Simulation summary

1. CrN₆Nb₃Zr₂ (#156), ↑↓↑↓ spin stacking of (10-10) planes: PBEsol atomic volume 10.6 Å³/atom
2. Lu₄NO₃ (#221): vdW-DF-C09 atomic volume 12.7 Å³/atom
3. ScPt2Ga7 (I4/mmm), +1.2% biaxial strain in the (110) plane: r2SCAN atomic volume 17.5 Å³/atom
4. Al₄BInP₆ (#8): r2SCAN atomic volume 19.8 Å³/atom
5. GeNi₃SiTi (#187), external pressure of 2 GPa: PBEsol atomic volume 12.1 Å³/atom
6. CFSr (#12): SevenNet-l3i5 (machine-learned potential) atomic volume 18.5 Å³/atom
7. CrO₃Si (#51): r2SCAN+rVV10 (remark: not the ground state) atomic volume 11.9 Å³/atom
8. MgPbSnTe₃ (#44), +1% biaxial strain parallel to (100): vdW-DF2 atomic volume 36.0 Å³/atom
9. Lu₆O₁₂Te (#148): MS2 atomic volume 12.8 Å³/atom
10. Al₇Rh (#187), external pressure of 10 GPa: PBEsol atomic volume 15.0 Å³/atom
11. ScIn3S6 (R3): PET-MAD-S 1.6 (machine-learned potential) atomic volume 22.1 Å³/atom
12. FeGe₂MnZr (#119), +2% biaxial strain parallel to (110): PBEsol atomic volume 15.2 Å³/atom
13. BaCoO₂ (#67), +0.75% biaxial strain parallel to (010): rigid-ion Morse (force field) atomic volume 15.4 Å³/atom [experimental value: unstrained BaCoO2 (P3121): volume 16.62 Å³/atom (diffraction)]
14. Cr₃Se₄ (#2), -1.5% biaxial strain parallel to (001): PBEsol atomic volume 17.5 Å³/atom
15. AuMgRbTe₂ (#67): PET-MAD-S 1.6 (machine-learned potential) atomic volume 34.1 Å³/atom
16. BaF2 (P63/mmc): r2SCAN+D3(BJ) atomic volume 16.5 Å³/atom [experimental value: BaF2 (Fm-3m): volume 19.86 Å³/atom (diffraction)]